Computed values

* CoPdNi4 (Cmmm, #65), (001) in-plane biaxial strain of +0.75%: PBEsol+DMFT calculated band gap 0.00 eV
* InGaAlVAs4 (Pm, #6), [100] axis strained uniaxially by +2.4%: optB86b-vdW calculated band gap 0.00 eV
* In4NP3 (R3m), +3% biaxial strain in the (0001) plane, other dimensions held: HSE06 calculated band gap 0.00 eV
* Cu2HgSiSe2Te2 (C2, #5): PBEsol calculated band gap 0.00 eV
* Ru (Fm-3m): HSEsol calculated band gap 0.00 eV [measured: Ru (phase not stated): band gap 0 eV (a metal, no gap)]
* Ca2MgPAs (Cmc21, #36): DD-PBE0 calculated band gap 2.06 eV
* TaPt (P4/mmm, #123): TM calculated band gap 0.00 eV [measured: TaPt (phase not stated): band gap 0 eV (a metal, no gap)]
* Mg3Se2Te (Imm2, #44): DD-r2SCANH calculated band gap 3.78 eV
* WMoSn (I4/mmm, #139), (001) in-plane biaxial strain of -0.5%: HSE12s calculated band gap 0.00 eV
* TaNbCTe2 (C2/m): LDA calculated band gap 0.00 eV
* GaBiO4 (Cmmm, #65), [100]–[001] shear strain: +2.25%: PBEsol calculated band gap 0.00 eV
* Zr2Zn3Ga (Pmm2): HSE12s calculated band gap 0.00 eV
* PtRh2Zn (Cmmm, #65): PBEsol calculated band gap 0.00 eV
* BSi2As (I-42d, #122): PBE0 calculated band gap 1.27 eV
* TiNi4Cu (F-43m, #216), in the ScNi4Cu lattice: LDA calculated band gap 0.00 eV
* GaGeO3 (P-31m), -3.6% uniaxial strain along [11-20]: MVS calculated band gap 3.85 eV
* NbAs2 (C2/m, #12), (100) in-plane biaxial strain of -3%: HISS+SOC calculated band gap 0.00 eV [measured: unstrained NbAs2 (C2/m): band gap 0 eV (a metal, no gap)]
* In3GaP2Sb2 (Cm, #8): HISS+SOC calculated band gap 0.36 eV
* GaBNP (Pmc21), -1.2% uniaxial strain along [100]: r2SCAN+rVV10 calculated band gap 0.69 eV
* SiS2 (P6322, #182): HSE06 calculated band gap 2.48 eV
* Co2Pt8ZnCd (I4/mmm, #139), P = 15 GPa: MVS calculated band gap 0.00 eV
* CuGa3P2Se2 (P-4m2, #115): HSEsol calculated band gap 1.51 eV
* ZrNbV4 (F-43m, #216), in the TaNbV4 lattice: HSE06 calculated band gap 0.00 eV
* Ag2HgSiSe3Te (Cm, #8): HSE06 calculated band gap 0.78 eV
* LaTiBiO6 (P312, #149): DD-r2SCANH+SOC calculated band gap 4.11 eV
* CsRbLi2Se2 (P4mm, #99): vdW-DF-cx calculated band gap 2.47 eV
* TiFe4Au (F-43m): PBEsol+DMFT calculated band gap 0.00 eV
* Ge2SiC (Pmm2), +1.5% biaxial strain in the (001) plane: LDA calculated band gap 0.00 eV
* YHf2TaO8 (I-4m2, #119): r2SCAN calculated band gap 3.66 eV
* Zn3CdIn2P2N8 (P1, #1): WC calculated band gap 1.15 eV
* CaTlInBr2Cl2 (Cm, #8): GW (G0W0@HSE06) calculated band gap 4.64 eV
* InAlN2 (R-3m, #166), (0001) in-plane biaxial strain of +3.6%, no out-of-plane cell relaxation: r2SCAN calculated band gap 1.80 eV [measured: Al0.5In0.5N (alloy, wurtzite, P63mc): optical gap 2.56 eV (film, sputtered on sapphire, degenerate n-type 10^20-10^21 cm-3, Burstein-Moss shifted)]